Computed values

r2SCAN+rVV10 run on B1 magnesium oxide, neutral Li in an interstitial position, periodic cell with 54 atoms finished: computed largest energy gap near the Fermi level = 5.714 eV, computed energy gap between occupied and unoccupied states = 0.000 eV; vs measured: undoped MgO (Fm-3m): band gap = 8.0 eV (probably optical gap)
LDA run on rutile-type silica, N-for-O substitution, 25% N-doped (remark: doubtful: the moment doesn't fit the electron count, so bands are partly filled on this k-mesh) finished: computed largest energy gap near the Fermi level = 4.227 eV, computed energy gap between occupied and unoccupied states = 0.000 eV; vs measured: undoped SiO2 (P42/mnm): optical gap = 8.75 eV (single crystal, 290 K, optical absorption threshold)
GGA-PBE run on Li16Nb2N8O [R-3] finished: computed largest energy gap near the Fermi level = 3.455 eV, computed energy gap between occupied and unoccupied states = 3.455 eV
HSE03 run on CuAu-ordered In0.5Al0.5As [P-4m2], neutral As monovacancy, periodic cell with 32 atoms finished: computed largest energy gap near the Fermi level = 1.168 eV, total spin magnetic moment of the cell = 1 μ_B, largest on-site spin moment = 0.029 μ_B
HSEsol run on LaIn2N3 [P-3m1], neutral La monovacancy, periodic cell with 24 atoms finished: computed largest energy gap near the Fermi level = 0.414 eV, computed energy gap between occupied and unoccupied states = 0.000 eV, largest on-site spin moment = 0.395 μ_B
GGA-PBEsol run on GeSi9 [R3m], Sb substituting for Ge, 1 in 4 finished: computed largest energy gap near the Fermi level = 0.356 eV, computed energy gap between occupied and unoccupied states = 0.000 eV
r²SCAN run on YLuTa2O8 [P2], Hf-for-Ta substitution (site 2 of 2), 1-in-4 replacement finished: computed largest energy gap near the Fermi level = 4.345 eV, computed energy gap between occupied and unoccupied states = 0.026 eV
r²SCAN run on Pb2AlNbO6 [Pm] finished: computed largest energy gap near the Fermi level = 1.930 eV, computed energy gap between occupied and unoccupied states = 1.930 eV